Simulation summary

We ran PET-MAD-S 1.6 (machine-learned potential) on Ga2GeTe in I-42d and found that its C44 is 39.06 GPa, its νH is 0.271, its longitudinal wave velocity of the polycrystalline aggregate is 4.191 km/s, its polycrystalline shear wave velocity is 2.349 km/s and its Debye temperature derived from elastic moduli is 261.4 K. We ran PET-OMAD-S (machine-learned potential) on NaSrTeI in R3m and found that its C44 is 8.70 GPa, its νH is 0.261, its longitudinal wave velocity of the polycrystalline aggregate is 2.631 km/s, its polycrystalline shear wave velocity is 1.496 km/s and its Debye temperature derived from elastic moduli is 150.4 K. When In5Al2Sb3As4 in R3m is calculated with PET-OMAD-S (machine-learned potential), the C44 is 20.61 GPa, the νH is 0.297, the empirical Vickers hardness estimate is 3.540 GPa, the longitudinal wave velocity of the polycrystalline aggregate is 3.940 km/s, the polycrystalline shear wave velocity is 2.116 km/s and the Debye temperature derived from elastic moduli is 228.2 K. We ran MACE-MPA-0 (machine-learned potential) on Mg3Au2In intermetallic in P4/mmm and found that its C44 is 27.91 GPa, its νH is 0.331, its longitudinal wave velocity of the polycrystalline aggregate is 3.167 km/s, its polycrystalline shear wave velocity is 1.591 km/s and its Debye temperature derived from elastic moduli is 196.6 K. When scandium indium hafnium selenide (Sc3In3HfSe8) in R-3m is calculated with PET-OMAD-S+D3(BJ) (machine-learned potential), the C44 is 32.36 GPa, the νH is 0.209, the longitudinal wave velocity of the polycrystalline aggregate is 3.680 km/s, the polycrystalline shear wave velocity is 2.232 km/s and the Debye temperature derived from elastic moduli is 255.0 K. We ran GFN1-xTB (tight binding) on Al4BP5 in R3m and found that its C44 is 35.57 GPa, its νH is 0.297, its empirical Vickers hardness estimate is 5.754 GPa, its longitudinal wave velocity of the polycrystalline aggregate is 7.550 km/s, its polycrystalline shear wave velocity is 4.057 km/s and its Debye temperature derived from elastic moduli is 500.0 K. When KCdSb in P63/mmc is calculated with DFT-PBEsol, the C44 is 11.23 GPa, the νH is 0.224, the longitudinal wave velocity of the polycrystalline aggregate is 3.184 km/s, the polycrystalline shear wave velocity is 1.898 km/s and the Debye temperature derived from elastic moduli is 194.4 K. In the lab, KCdSb (tetragonal, P4/nmm) shows a longitudinal speed of sound of 2.688 km/s (ceramic, 300 K, ultrasonic echometer) and a transverse speed of sound of 1.565 km/s (ceramic, 300 K, ultrasonic echometer). We ran MACE-MPA-0 (machine-learned potential) on zirconium copper germanide (ZrCu2Ge2) in I4/mmm and found that its C44 is 47.05 GPa, its νH is 0.348, its longitudinal wave velocity of the polycrystalline aggregate is 4.985 km/s, its polycrystalline shear wave velocity is 2.408 km/s and its Debye temperature derived from elastic moduli is 322.6 K. We ran Stillinger-Weber (force field) on cadmium mercury zinc telluride (CdHg3Zn2Te6) in P3m1 and found that its C44 is 14.11 GPa, its νH is 0.336, its longitudinal wave velocity of the polycrystalline aggregate is 3.146 km/s, its polycrystalline shear wave velocity is 1.564 km/s and its Debye temperature derived from elastic moduli is 164.9 K. We ran MACE-MPA-0 (machine-learned potential) on ordered Cd0.2Zn0.8O in I4/mmm and found that its C44 is 64.07 GPa, its νH is 0.345, its longitudinal wave velocity of the polycrystalline aggregate is 5.763 km/s, its polycrystalline shear wave velocity is 2.802 km/s and its Debye temperature derived from elastic moduli is 421.8 K. We ran SevenNet-l3i5 (machine-learned potential) on K4Na2AsP in P-6m2 and found that its C44 is 10.16 GPa, its νH is 0.278, its longitudinal wave velocity of the polycrystalline aggregate is 3.877 km/s, its polycrystalline shear wave velocity is 2.150 km/s and its Debye temperature derived from elastic moduli is 224.5 K. When TaNb2Mo5 intermetallic in I4/mmm is calculated with PET-OMat-S (machine-learned potential), the C44 is 61.30 GPa, the νH is 0.345, the longitudinal wave velocity of the polycrystalline aggregate is 5.559 km/s, the polycrystalline shear wave velocity is 2.701 km/s and the Debye temperature derived from elastic moduli is 354.1 K. When mercury phosphide (HgP2) in I4_122 is calculated with PET-MAD-S 1.6 (machine-learned potential), the C44 is 13.64 GPa and the νH is 0.316. When LiZrRuSb in F-43m is calculated with DFT-PBEsol, the C44 is 92.70 GPa, the νH is 0.284, the longitudinal wave velocity of the polycrystalline aggregate is 5.464 km/s, the polycrystalline shear wave velocity is 3.000 km/s and the Debye temperature derived from elastic moduli is 393.2 K. When Ta2Mo2CN in P-3m1 is calculated with PET-MAD-S 1.6 (machine-learned potential), the C44 is 60.67 GPa, the νH is 0.370, the longitudinal wave velocity of the polycrystalline aggregate is 5.196 km/s, the polycrystalline shear wave velocity is 2.361 km/s and the Debye temperature derived from elastic moduli is 336.3 K. When Nb3Ti3Ge2Si in P-62m is calculated with PET-OMat-S (machine-learned potential), the C44 is 100.8 GPa, the νH is 0.275, the longitudinal wave velocity of the polycrystalline aggregate is 6.386 km/s, the polycrystalline shear wave velocity is 3.558 km/s and the Debye temperature derived from elastic moduli is 464.3 K.